Calculated properties

Q: What does r2SCAN+D3(BJ) give for ordered Hf0.5Zr0.5SeTe [Cm]?
A: The d_min(Zr–first shell) is 2.686 angstrom and the maximum distance from Zr to its first-shell neighbors is 2.908 angstrom.

Task: estimate the PBEsol result for TaMo4 [I4/m] (under biaxial strain of +3.6% in the (001) plane) (remark: without LO-TO splitting).
Answer: maximum zone-center phonon frequency (no LO-TO splitting) 231 1/cm

Task: estimate the PBEsol result for K2AgSb [Cmcm].
Answer: volume per atom 33.1 Å³/atom
Experimentally, K2AgSb (C2221) has a volume of 33.97 Å³/atom (diffraction).

Task: estimate the PET-MAD-S 1.6 (machine-learned potential) result for BaLa2Au [P4mm].
Answer: lowest ω_opt(Γ) (< 0 if imaginary) 45.38 1/cm

Task: estimate the BEEF-vdW result for ordered GeS0.5Se0.5 [I4_1/amd].
Answer: ΔEf -0.22 eV atom⁻¹

Task: estimate the GW (G₀W₀@r2SCAN) result for RbK2NaCl4 [P2/m].
Answer: calculated energy gap 8.04 eV

Q: What does HSE06 give for ordered Na0.5Li0.5SnCl3 [R3] (remark: without LO-TO splitting)?
A: The maximum zone-center phonon frequency (no LO-TO splitting) is 276 1/cm.

Task: estimate the r2SCAN+SOC result for V2Pb [I4/mmm].
Answer: calculated energy gap 0.00 eV

Q: What does MACE-MPA-0 (machine-learned potential) give for BaMg2Cu [R3m]?
A: The B0 is 24 GPa.

Q: What does PBEsol give for Sr2NiCu [Amm2]?
A: The volume per atom is 25.7 Å³/atom.

Q: What does HISS give for Ag2CdSiSeTe3 [Cm]?
A: The B0 is 47 GPa.

Q: What does PET-MAD-S 1.6 (machine-learned potential) give for Ba3CaSbTe2Cl [Immm]?
A: The volume per atom is 39.7 Å³/atom.

Q: What does r2SCAN+rVV10 give for SrMg2Sb2 [I4/mmm]?
A: The calculated energy gap is 0.58 eV.

Q: What does HISS give for Hg4AsP7 [P1] (remark: doubtful)?
A: The electron effective mass is 0.28 mₑ.

Q: What does PET-OMat-S (machine-learned potential) give for ordered CaPdRuSi0.5Ge1.5 [C2]?
A: The B0 is 100 GPa.

Q: What does r2SCAN give for KInC2O6 [R-3] (under biaxial strain of -0.8% in the (0001) plane)?
A: The (0001) out-of-plane strain is 1.160 %.

Task: estimate the TPSSh result for ordered Ba0.5Sr0.5HfO3 [R3].
Answer: volume per atom 15.4 Å³/atom

Q: What does HSE06 give for SrSbAs [P3m1] (remark: doubtful: it includes the strain energy of another functional's geometry)?
A: The ΔEf is -0.61 eV atom⁻¹.

Task: estimate the r2SCAN result for stannite copper cadmium tin sulfide (uniaxial [100] strain of +1.2%).
Answer: lowest ω_opt(Γ) (< 0 if imaginary) 59.89 1/cm

Task: estimate the PBEsol result for MgMoRh2 [P4/mmm].
Answer: DOS near EF (about ±0.2 eV) 0.698 states/eV per atom, G_VRH 98.91 GPa, Young's modulus E in the Hill approximation 250.7 GPa, elastic tensor component C11 358.5 GPa, elastic tensor component C12 85.45 GPa and elastic tensor component C13 132.4 GPa

Q: What does r2SCAN give for HfTi2V6Mn3 [Immm] (under biaxial strain of -1.2% in the (001) plane)?
A: The lowest ω_opt(Γ) (< 0 if imaginary) is 135.5 1/cm.

Task: estimate the PBEsol result for ZrTa2Nb3 [P4/mmm].
Answer: ΔEf 0.04 eV atom⁻¹

Task: estimate the PBEsol result for NaAcSbH [P-6m2] (remark: without LO-TO splitting).
Answer: maximum zone-center phonon frequency (no LO-TO splitting) 872 1/cm

Q: What does PBEsol give for V2MoO8 [Cmm2] (uniaxial [010] strain of -0.75%)?
A: The calculated smallest direct gap is 1.296 eV.